First-principles data

We ran DFT-r2SCAN on Zr36CoAu17C18 in Amm2 and found that its ΔHf is -0.73 eV per atom.

When CoPdPt2 in P4/mmm is calculated with DFT-r2SCAN, the ΔHf is -0.13 eV per atom.

Measurements on BiCuP2Se6 (P-31c) find a band gap of 1.2 eV (powder, 295 K, diffuse reflectance). We ran HSE06+D3 on BiCuP2Se6 in C2/c and found that its theoretical minimum direct band gap is 1.83 eV and its density ρ is 5.74 g/cm³.

When monoclinic strontium lanthanum chromium oxide SrLa₃Cr₄O₁₂ in Cm is calculated with DFT-r2SCAN, the maximum on-site magnetic moment is 2.16 μ_B, the volume magnetization μ0M is 0.00 T, the magnitude of the spin polarization at the Fermi level is 0.00 % and the FM stabilisation energy against the most favourable competing order is -56 meV per magnetic atom.

We ran DFT-r2SCAN on tetragonal Li-Mg-Al compound Li₂MgAl₂₀ in I4/mmm and found that its density ρ is 2.56 g/cm³, its atomization energy per atom is 3.35 eV per atom and its DOS at EF is 0.336 per eV per atom.

We ran DFT-r2SCAN on hexagonal niobium cobalt silicide NbCoSi in P-62m and found that its density ρ is 7.46 g/cm³, its ΔE vs. competing phases is 101 meV atom⁻¹, its atomization energy per atom is 5.86 eV per atom and its DOS at EF is 0.40 per eV per atom.

We ran a learned potential (on structures that it relaxed and DFT didn't) on tetragonal bismuth oxytelluride in I4/mmm (ion: O, by: vacancy, directions: 1) and found that its O vacancy migration barrier along the lowest-energy path (machine-learning potential) is 0.49 eV.

When monoclinic CrB₂O₆ in P2₁ is calculated with r²SCAN+rVV10, the bulk elastic modulus is 46 GPa.

We ran DFT-r2SCAN on trigonal chromium tantalum sulfide Cr₂Ta₂S₇ in P3 and found that its maximum on-site magnetic moment is 2.66 μ_B, its volume magnetization μ0M is 0.11 T, its magnitude of the spin polarization at the Fermi level is 84 % and its FM stabilisation energy against the most favourable competing order is -9 meV per magnetic atom.

When tetragonal C₂O₅F₂ in P4₁2₁2 is calculated with a fit to the RPA's screening (on r²SCAN's bands), the range-separation parameter μ is 1.43 Å⁻¹.

When tetragonal lithium molybdenum oxide Li₄MoO₅ in I4 is calculated with r²SCAN+U, the net magnetic moment μ is 0.00 Bohr magnetons per atom.

We ran r²SCAN, against HSE06's band edges on a B substitutional on Si (B_Si) in wurtzite-derived beryllium silicon nitride and found that its depth of the donor charge transition level from the CBM is 5.33 eV, its EA − EV for B is 1.17 eV and its distance of the deepest charge transition level from the closer band edge is 1.17 eV.

We ran HSE06 (on a learned potential's structures, which DFT didn't relax again where its forces were small, with any size correction from that potential's own relaxations, and in HSE06's lattice) on calcium ferrite-type CaAl2O4 in Pnma (ion: Cu, by: interstitial, directions: 1) and found that its HSE06-calculated migration energy Em of Cu_i along the easiest route is 0.15 eV.

We ran DFT-r2SCAN on ScGa3O6 in R-3 and found that its net magnetic moment μ is 0.00 Bohr magnetons per atom.

When the orthorhombic platinum palladium silicide Pt₂PdSi(130) surface in Cmcm is calculated with DFT-r2SCAN, the work function Φ is 5.17 eV.

We ran DFT-r2SCAN on the trigonal Ge₇S₃(01-11) surface in P-3 and found that its specific surface energy is 0.64 J/m^2.